compound, symmetry, case, method, remark, result, measured
Ga2Al2La3, Immm, -, r2SCAN+SOC, -, density of states within about 0.4 eV of the Fermi level 0.787 states/eV per atom; energy of mixing from La3Ga4 and La3Al4 in the Immm structure 0.938 meV/atom, -
Zn2AuMg, I4/mmm, "(1 0 0)-oriented surface, 8.1 Å thick film", GGA-PBEsol, -, work function 4.1 eV, -
In2TeS4, C2/m, -, PET-MAD-S 1.6+D3(BJ) (machine-learned potential), -, volume 26 Å³/atom, -
NbRbCl6, R-3, "(11-20)-oriented surface, 14.1 Å thick film", r²SCAN, -, computed band gap 2.5 eV, -
AgCNS, Pnnm, "Cd replacing Ag (Cd_{Ag}), 1 out of 8", HSE, -, computed widest gap near the Fermi level 1.676 eV; computed gap between filled and empty levels 0.662 eV; net spin moment of the cell 1 μB; largest spin moment on one atom 0.243 μB, "AgCNS (C2/c): band gap 3.4 eV (powder, nanostructure, diffuse reflectance)"
MgY3Ir2RhZn2, Amm2, -, HSE, doubtful: it includes the strain energy of another functional's geometry, formation energy -0.8 eV/atom, -
AlSc2Y, P4/mmm, "neutral antisite Al on the Sc sublattice (Al_{Sc}), 32-site supercell", r²SCAN, -, mean outward shift of the defect site's first shell of neighbours -0.057 Å; largest shift of a host atom 0.134 Å, -
AlIr2Y3Mg3, P31m, -, r²SCAN, -, lattice constant a 7.293 Å; lattice constant c 4.180 Å, -
Al2CO, I-42d, -, r²SCAN, -, hole mass (harmonic mean over directions) 1.310 m_e, -
orthorhombic NbKO3, -, "Cd replacing K (Cd_{K}), 1 out of 6", MACE-MPA-0 (machine-learned potential), -, substitution energy 2.8 eV, -
Ba3Ta4O12, Im-3m, "Nb substituting for Ta, 1 in 8", HISS, -, density of states within about 0.4 eV of the Fermi level 0.151 states/eV per atom, -
Al2AuMg8, Immm, -, rev-vdW-DF2, doubtful: it includes the strain energy of another functional's geometry, formation energy -0.1 eV/atom, -
NiCuMg2Ge2, -, "(010) slab, approximately 12 Å in thickness, {001}-oriented in the parent tetragonal frame, indium in place of the outermost magnesium", mBEEF, doubtful, density of states within about 0.2 eV of the Fermi level 0.546 states/eV per atom, -
PtAsN, P213, -, r2SCAN0, -, computed band gap 2.2 eV, -
Mn2MoB4, Immm, "neutral B vacancy (V_{B}) (3-fold site), 35-atom host supercell, chemical potentials taken from the elemental phases", HSE, doubtful: it includes the strain energy of another functional's geometry, formation energy 0.2 eV, -
Cu5Ni, P-3m1, "(10-10)-oriented surface, 6.5 Å thick film", GGA-PBEsol, -, density of states within about 0.2 eV of the Fermi level 0.579 states/eV per atom; spin polarisation near the Fermi level -21.99 %; largest spin moment on one atom 0.312 μB, -